Calculated properties

Task: estimate the r2SCAN result for Cu9Cd3SnAs3S13 [R3].
Answer: K0 65 GPa

Q: What does r2SCAN+rVV10 give for ScIr2Ga [Fm-3m]?
A: The mean atomic volume is 14.8 Å³/atom.

Q: What does r2SCAN give for Bi4Ru3IrO14 [R-3m]?
A: The enthalpy of formation is -1.20 eV/atom.

Q: What does r2SCAN+rVV10 give for the Sr5Sb2O2 (1 0 0) surface [Ima2]?
A: The ionization potential (IP) is 2.28 eV.

Q: What does r2SCAN give for Mg2CoH4 [Fd-3m]?
A: The magnetic moment is 0.16 μ_B/atom.

Task: estimate the r2SCAN result for L10 MnIr.
Answer: mean atomic volume 13.6 Å³/atom
In experiments on MnIr (P4/mmm), the volume is 13.53 Å³/atom (diffraction).

Task: estimate the r2SCAN result for MgZr2N3 [Pnma].
Answer: variation of reflectance R with polarisation at 555 nm 4 points

Q: What does HSE06 give for M'-YTaO4 [P2/c]?
A: The theoretical Eg^dir is 6.15 eV, the theoretical band-gap energy (incl. SOC) is 5.74 eV, the density is 7.53 g/cm3 and the formation energy with respect to competing phases is -61 meV per atom.
In the lab, YTaO4 (P2/c) shows an optical gap of 5.1 eV (at an unstated temperature, from absorption and luminescence, on a powder). In the lab, YTaO4 (C2/c) shows an optical gap of 5.0 eV (single crystal, absorption edge from Tauc plots of polarized transmittance). In the lab, YTaO4 (M' monoclinic, P2/c) shows a density of 7.55 g/cm³ (lightly doped phosphor).

Q: What does r2SCAN give for Ho8Th [I4/mmm]?
A: The Fermi-surface variation of the superconducting energy gap Δ calculated with r2SCAN is 34 %, the coherence length ξ of the defect-free superconductor calculated with the r2SCAN functional is 45 nm, the intrinsic London penetration depth calculated with r²SCAN is 91 nm, the electron–phonon coupling constant times mean square phonon energy is 68 meV² and the logarithmic moment ω_log of the Eliashberg spectral function at the r2SCAN level is 8.0 meV.

Q: What does r2SCAN+rVV10 give for K2TlAsTe3 [P2_13] (temperature: 300)?
A: The κph ∥ c (300 K, BTE, r2SCAN) is 0.31 W/m-K.

Q: What does r2SCAN give for BaCdTe2 [I-42d]?
A: The magnetic moment is 0.00 μ_B/atom.

Task: estimate the r2SCAN+rVV10, for the best-conducting or the mean polarisation result for Cu3InS4 [I-42m].
Answer: energy of the lowest-lying plasmon mode for the most conducting or the mean polarization 1.92 eV

Task: estimate the r2SCAN result for the Ni2CrWO8 (1 1 1) surface [P2].
Answer: E_surf 0.89 J m-2

Q: What does r2SCAN+rVV10 give for antiperovskite Sr3SbN?
A: The a-axis lattice thermal conductivity at room temperature (r2SCAN, phonon BTE) is 2.78 W/m-K, the κL along b at room temperature (r2SCAN, phonon BTE) is 2.78 W/m-K, the κph ∥ c (300 K, BTE, r2SCAN) is 2.78 W/m-K, the thermal-conductivity-weighted median phonon mean free path at room temperature from r2SCAN BTE calculations is 4.7 nm, the directionally averaged lattice thermal conductivity κl at room temperature for a monoisotopic composition (Peierls–Boltzmann equation, r2SCAN) is 2.79 W/m-K and the four-phonon (4ph) share of scattering among the phonons responsible for heat transport at room temperature from the Peierls–Boltzmann equation in r2SCAN is 14.4 %.

Q: What does r2SCAN+rVV10 give for the NOF3 (1 2 0) surface [Pnma] (remark: perhaps lowered by a distortion)?
A: The E_surf is 0.04 J m-2.

Task: estimate the r2SCAN result for Sr3Ru2Sb4O18 [P-31m].
Answer: mean atomic volume 14.3 Å³/atom